{"formula": "Bi2Se2Cl7", "sg": "P4/n", "xc": "r²SCAN+D4", "cell volume per atom [Å³/atom]": 26.5}
{"formula": "Na6Ni3Si46", "sg": "Pm-3", "xc": "HSE06", "cell volume per atom [Å³/atom]": 19.4}
{"formula": "Co3Be13Al2", "sg": "I-4m2", "xc": "r2SCAN", "cell volume per atom [Å³/atom]": 8.5}
{"formula": "Sb1 Sn2 Te2", "sg": "Pmn2_1", "xc": "r²SCAN+rVV10", "cell volume per atom [Å³/atom]": 31.7}
{"formula": "N2 O2 Ti3", "sg": "Cmmm", "xc": "r2SCAN", "cell volume per atom [Å³/atom]": 10.3}
{"formula": "ThIrSn", "sg": "P-62m", "xc": "LDA", "cell volume per atom [Å³/atom]": 21.7}
{"formula": "Ni3ZnGe2", "sg": "P6/mmm", "xc": "PBEsol", "cell volume per atom [Å³/atom]": 13.7}
{"formula": "gallium mononitride", "sg": "P6cc", "xc": "r2SCAN", "cell volume per atom [Å³/atom]": 14.1, "expt.": "GaN (P63mc): volume 11.52 Å³/atom (diffraction)"}